Computed values

| formula | space group | case | theory | remark | result | observed |
|---|---|---|---|---|---|---|
| triclinic Ge3Se5O | P1 | - | DD-RSH-CAM | - | calculated energy gap 2.19 eV | - |
| tetragonal In4GaPd | P4/mmm | - | N12 | - | ΔHf -0.15 eV/atom | - |
| tetragonal Rh2WMg | P4/mmm | - | TM | - | volume 14.7 Å³/atom | - |
| pyrite-type Ir3Te8 | R-3 | - | PET-OMAD-S (machine-learned potential) | - | B0 80 GPa | - |
| tetragonal Au3RhTa4 | I4/mmm | - | PBEsol+SOC | - | calculated energy gap 0.00 eV | - |
| trigonal CrAu2O2 | P-3m1 | (0001) biaxial strain, ε = -0.5% | r2SCAN | - | out-of-plane strain normal to (0001) 0.350 % | - |
| hexagonal SnZr4C2As | P-6m2 | - | r2SCAN | doubtful: the average over energy may be far from the value at the Fermi level itself, and can even change the other way | near-Fermi-level density of states (DOS, window half-width ≈ 0.2 eV) 0.284 states/eV per atom | - |
| Au3Ge | Pm-3m | - | rev-vdW-DF2 | doubtful | mean carrier speed at the Fermi energy 8.791 10⁵ m/s | - |
| cubic AuBiF6 | Fm-3m | - | PBEsol | doubtful: a missing or small moment may come from starting with too little spin, or none | lowest zone-center optical phonon frequency (negative if imaginary) 36.06 cm⁻¹ | - |
| orthorhombic LaSCl | Pnma | - | SevenNet-l3i5 (machine-learned potential) | - | volume 24.2 Å³/atom | LaSCl (Pbcm): volume = 28.01 Å³/atom (diffraction) |
| rhombohedral NbTi7C4 | R3m | - | TM | - | near-Fermi-level density of states (DOS, window half-width ≈ 0.4 eV) 0.580 states/eV per atom | - |
| trigonal AlSiP | P3m1 | - | WC | doubtful: it includes the strain energy of another functional's geometry | ΔHf -0.35 eV/atom | - |
| orthorhombic RuFeMn2 | Pmm2 | pressure: 4 GPa | rev-vdW-DF2 | - | near-Fermi-level density of states (DOS, window half-width ≈ 0.2 eV) 1.153 states/eV per atom; mean carrier speed at the Fermi energy 3.261 10⁵ m/s | - |
| Heusler Co2FeGe | Fm-3m | +1.2% axial strain in the [110] direction | r2SCAN | - | lowest zone-center optical phonon frequency (negative if imaginary) 206.6 cm⁻¹ | - |
| tetragonal ZnCu2Cl4 | I-42m | - | MACE-MPA-0+D3(BJ) (machine-learned potential) | - | lowest zone-center optical phonon frequency (negative if imaginary) 57.82 cm⁻¹ | - |
| rhombohedral Bi2PdCaO6 | R3 | - | PBEsol | without LO-TO splitting | ω_max(Γ) 626 cm⁻¹ | - |